DFT results

| Formula | Symmetry | Case | Method | Remark | Result | experimental value |
|---|---|---|---|---|---|---|
| NbTiMoN3 | Amm2 | ε_biax = +1.6% in the (001) plane | DFT-PBEsol | - | density of states within about 0.2 eV of the Fermi level 0.112 states/eV per atom; energy relative to the unstrained cell 11.68 meV/atom; mean in-plane stress, positive in tension 11.91 GPa | - |
| MgZn5S3Se3 | P3m1 | - | DFT-r2SCAN | - | hole mass (harmonic mean over directions) 0.394 m_e | - |
| delta-tantalum nitride | Fm-3m | - | LDA (VWN) | - | density of states at the Fermi level 0.369 states/eV per atom; mean Fermi velocity 10.29 10⁵ m/s | - |
| rhombohedral lanthanum ferrite | - | FM state | DFT-PBE | - | density of states within about 0.2 eV of the Fermi level 0.557 states/eV per atom; spin polarisation near the Fermi level -55.47 %; largest spin moment on one atom 2.893 μB | LaFeO3 (Pnma): ordered moment 3.77 μB (powder, for Fe, time-of-flight neutron diffraction) |
| chromia | R-3c | (10-10)-plane biaxial strain: +2%, cell clamped out of plane | DFT-r2SCAN | doubtful | hole mass (harmonic mean over directions) 2.990 m_e | - |
| Ga5NP3As | Imm2 | - | PBE0 | - | calculated smallest direct gap 1.932 eV | - |
| VSn2S6 | - | 2D form, in-plane εxx = εyy = +1% | DFT-PBE | doubtful | density of states within about 0.2 eV of the Fermi level 0.425 states/eV per atom; energy relative to the unstrained cell 2.033 meV/atom; mean in-plane stress, positive in tension 0.780 N/m | - |
| sulfur | P3121 | - | rSCAN | - | volume 26.6 Å³ per atom | S (Fddd): volume 25.76 Å³/atom (298 K, diffraction) |
| GeSb2Se4 | - | sheet | DFT (LDA) | doubtful | ionization potential 4.92 eV | - |
| ordered Ge0.5Si0.5O2 | P-421m | (001)-plane biaxial strain: +2.4%, cell clamped out of plane | HSE06@PBE | - | calculated smallest direct gap 4.434 eV | - |
| InGaAlP3 | P3m1 | - | DFT-PBE | - | mean electron effective mass 0.12 electron masses | - |
| ScZnAlO4 | R3m | (0001)-plane biaxial strain: -3%, cell clamped out of plane | MACE-MPA-0 (machine-learned potential) | without LO-TO splitting | highest zone-center phonon frequency 700 cm⁻¹ | - |
| RbGeBrI2 | Cm | uniaxial [001] strain of +2.4% | PET-OMat-S (machine-learned potential) | - | volume 45.0 Å³ per atom | - |
| barium iron niobate | P4/mmm | input structure in space group P4/mmm | DFT-r2SCAN | not the ground state | density of states within about 0.2 eV of the Fermi level 0.141 states/eV per atom; spin polarisation near the Fermi level -52.15 %; largest spin moment on one atom 3.801 μB | - |
| SnGe3O8 | C2/m | -0.5% uniaxial strain along [001] | HSE06@PBE | - | calculated band gap 3.42 eV | - |
| wurtzite gallium nitride | P63mc | ε_biax = +1.2% in the (11-20) plane | GFN1-xTB (tight binding) | - | volume 13.2 Å³ per atom | unstrained GaN (P63mc): volume 11.52 Å³/atom (diffraction) |
| arsenic triiodide | R-3 | uniaxial [1-100] strain of -1.6% | PBEsol+D3(BJ) | doubtful | hole mass (harmonic mean over directions) 1.096 m_e | - |
| HgMg2SeTe2 | P3m1 | - | revPBE | - | calculated band gap 0.51 eV | - |
| thenardite-type silver sulfate | - | (100)-plane biaxial strain: -3%, cell clamped out of plane | HSE06@PBE | - | calculated band gap 3.04 eV | Ag2SO4 (Fddd): optical gap 3.86 eV (at room temperature, by diffuse reflectance, on a polycrystalline sample) |
| Sn2ZrPtS4Se4 | - | 2D form, uniaxially strained in-plane by +3%, normal to a shortest lattice vector, remaining dimensions unchanged | DFT-r2SCAN | - | mean distance to the nearest neighbour 2.545 Å; height between the outermost atoms 3.238 Å; shortest distance from Se to its first shell of neighbours 2.537 Å; longest distance from Se to its first shell of neighbours 2.724 Å | - |
| indium antimonide-I | - | - | DFT (LDA) | - | volume 33.4 Å³ per atom | volume 33.85 Å³/atom (diffraction) |
| magnesium metavanadate | Fm-3m | - | DFT-PBE | - | volume 11.3 Å³ per atom | MgV2O6 (C2/m): volume 11.28 Å³/atom (diffraction) |
| Pb3C2Ge | Imm2 | - | rev-vdW-DF2 | - | volume 23.0 Å³ per atom | - |
| NbW2MoSe8 | Pmm2 | uniaxial [001] strain of +1% | GFN1-xTB (tight binding) | doubtful: the average over energy may be far from the value at the Fermi level itself, and can even change the other way | density of states within about 0.4 eV of the Fermi level 0.299 states/eV per atom | - |
| Na3OCl | Pm-3m | -2% biaxial strain in the (111) plane | DFT-PBEsol | without LO-TO splitting | highest zone-center phonon frequency 434 cm⁻¹ | - |
| ordered Hf0.75Ti0.25W2 | R3m | - | DFT-PBE | - | density of states within about 0.4 eV of the Fermi level 0.475 states/eV per atom | - |
| CuPt-ordered Al0.5Ga0.5As | - | - | SevenNet-0+D3(BJ) (machine-learned potential) | - | formation energy -0.38 eV per atom | - |
| Ta4VC5 | I4/mmm | uniaxial [100] strain of +2% | PET-OMAD-S (machine-learned potential) | - | energy relative to the unstrained cell 4.652 meV/atom; uniaxial stress, positive in tension 7.179 GPa | - |
| Mg2HfGeO6 | R3 | - | DFT-PBE | - | shear modulus (Hill average) 79.69 GPa; Young's modulus (Hill average) 204.0 GPa; elastic constant C11 284.2 GPa; elastic constant C12 125.4 GPa; elastic constant C13 82.13 GPa | - |
| AlB3P4 | Pmm2 | - | PBE+D3(BJ) | - | volume 16.9 Å³ per atom | - |
| 4H-germanium | - | [1-100], [0001] shear strain component = +3.38% | GFN1-xTB (tight binding) | - | lowest optical phonon at the zone centre (negative if imaginary) 41.08 cm⁻¹ | - |
| Ba2CrSi2O8 | P4bm | - | PBE+U | - | net magnetic moment 0.15 μB per atom | - |